{"formula": "GeY2Sb2Te7", "sg": "P3m1, no. 156", "case": "-3% biaxial strain in the (0001) plane", "xc": "rev-vdW-DF2", "volume [Å³/atom]": 31}
{"formula": "CaMg2Sb2", "sg": "P-3m1, no. 164", "case": "on the lattice of CaMg2Bi2", "xc": "r²SCAN", "elastic Debye temperature [K]": 278.6}
{"formula": "WNb2SnS8", "sg": "C2/m, no. 12", "case": "on the lattice of WTi2SnS8", "xc": "PBE", "mean distance to the nearest neighbour [Å]": 2.460, "mean distance from the Nb site to its 6 nearest neighbours [Å]": 2.480}
{"formula": "Co", "sg": "Fm-3m", "xc": "PBE", "elastic constant C12 [GPa]": 170.5, "elastic constant C44 [GPa]": 145.0, "largest spin moment on one atom [μB]": 1.714, "observed": "C12 160 GPa (298 K), C44 92 GPa (298 K); Co (cubic close-packed (fcc), nanocrystalline, Fm-3m): ordered moment 1.8 μB (film, 21.6 nm, for Co, 300 K, SQUID magnetometry)"}
{"formula": "Zr3Al3C5", "sg": "P63/mmc, no. 194", "xc": "r²SCAN", "density [g/cm³]": 5.134, "mean distance to the nearest neighbour [Å]": 2.143, "lattice constant a [Å]": 3.348, "lattice constant c [Å]": 27.63, "mean distance from the Zr site to its 6 nearest neighbours [Å]": 2.392, "observed": "density 5.02 g/cm³ (ceramic), a = 3.347, c = 27.642 Å (powder, X-ray diffraction)"}
{"formula": "NiCoPt2", "sg": "Cmmm, no. 65", "case": "+2% biaxial strain in the (010) plane, other dimensions held", "xc": "vdW-DF-cx", "net magnetic moment [μB/atom]": 0.8}
{"formula": "PbSrHfSnO6", "sg": "P4/mmm, no. 123", "xc": "PBEsol", "volume [Å³/atom]": 14}
{"formula": "TiVSi2", "sg": "Immm, no. 71", "xc": "PBEsol", "lattice constant a [Å]": 3.416, "lattice constant b [Å]": 4.223, "lattice constant c [Å]": 7.437, "density [g/cm³]": 4.797, "mean distance to the nearest neighbour [Å]": 2.518, "shortest distance from Ti to its first shell of neighbours [Å]": 2.539}